When pyrochlore Mn2Y2O7 is calculated with PBE+U, the V/N is 11 Å³ per atom. Experiment gives Mn2Y2O7 (Fd-3m) a volume of 11.06 Å³/atom (298 K, diffraction).
When Sn2CGe (R3m) (-0.5% biaxial strain in the (10-10) plane) is calculated with DFT (LDA), the V/N is 22 Å³ per atom.
We ran PBE+D3(BJ) on GaLiSSe (#156) and found that its V/N is 21 Å³ per atom.
We ran MACE-MPA-0 (machine-learned potential) on CoMnSc (#38) and found that its V/N is 14 Å³ per atom.
We ran PET-MAD-S 1.6 (machine-learned potential) on ScLiNa2F6 (#225) and found that its V/N is 12 Å³ per atom.
We ran DFT (PBEsol) on Cd2AuAg (Fm-3m) and found that its V/N is 18 Å³ per atom. Measurements on it find a volume of 18.35 Å³/atom (diffraction).
We ran SevenNet-l3i5 (machine-learned potential) on In2NAs (P-4m2) and found that its V/N is 22 Å³ per atom.
When IrCu5 (R-3m) is calculated with MACE-MPA-0 (machine-learned potential), the V/N is 14 Å³ per atom.
When AuTlSe2 (I-4m2) (+1% biaxial strain in the (001) plane) is calculated with DFT (PBEsol), the V/N is 25 Å³ per atom.
When H2O (#102) (+3.6% uniaxial deformation along [001]) is calculated with rev-vdW-DF2, the V/N is 6 Å³ per atom. In experiments on unstrained H2O (R-3), the volume is 8.32 Å³/atom (diffraction).
When Zr2TiNbC2Si2 (Pmm2) (-0.8% biaxial strain in the (010) plane) is calculated with DFT (r2SCAN), the V/N is 15 Å³ per atom.
When Al8AsP3Sb4 (#160) (3 GPa) is calculated with DFT (PBEsol), the V/N is 24 Å³ per atom.
We ran DFT (PBEsol) on Pb3F5I (#36) and found that its V/N is 20 Å³ per atom.
When GeSi5N8 (Pm) (+1% biaxial strain in the (010) plane) is calculated with GFN1-xTB (tight binding), the V/N is 12 Å³ per atom.
We ran PET-OMAD-S (machine-learned potential) on InAl2Ni (#10) (biaxial ε_∥ = +1.2%, (001) plane) and found that its V/N is 17 Å³ per atom.
We ran PBE+D3(BJ) on 1T'-TaTe2 (-1.5% uniaxial deformation along [100]) and found that its V/N is 25 Å³ per atom. As measured, unstrained TaTe2 (C2/m) has a volume of 26.32 Å³/atom (diffraction).
We ran DFT (r2SCAN) on TaInBa2O6 (#123) and found that its V/N is 14 Å³ per atom.
We ran MACE-MPA-0+D3(BJ) (machine-learned potential) on Au2ClI (P4mm) and found that its V/N is 25 Å³ per atom.
When RuNi3Si8 (Cmmm) (-1% biaxial strain in the (001) plane) is calculated with MACE-MPA-0 (machine-learned potential), the V/N is 14 Å³ per atom.
When Ca2NI (#166) (-1% uniaxial deformation along [11-20]) is calculated with CHGNet 0.3.0 (machine-learned potential), the V/N is 23 Å³ per atom.
When NbTa2Si6 (#21) is calculated with DFT (PBE), the V/N is 15 Å³ per atom.
We ran DFT (r2SCAN) on CdIr4 (#166) (biaxial ε_∥ = +1.5%, (0001) plane) and found that its V/N is 15 Å³ per atom.
When Zn2SeTe (R3m) is calculated with r²SCAN+SOC, the V/N is 26 Å³ per atom.
We ran CHGNet 0.3.0 (machine-learned potential) on zinc-blende Sn0.5Ge0.5 (-0.5% uniaxial deformation along [111]) and found that its V/N is 30 Å³ per atom.